DFT results

Compound  Method  Result  expt.
NaCl-type sodium bromide  DFT (LDA)  electronic permittivity 3.06  electronic permittivity 2.6
CrB-type yttrium monosilicide  r2SCAN+rVV10  formation energy -0.93 eV/atom  formation enthalpy -135 kJ/mol (298 K)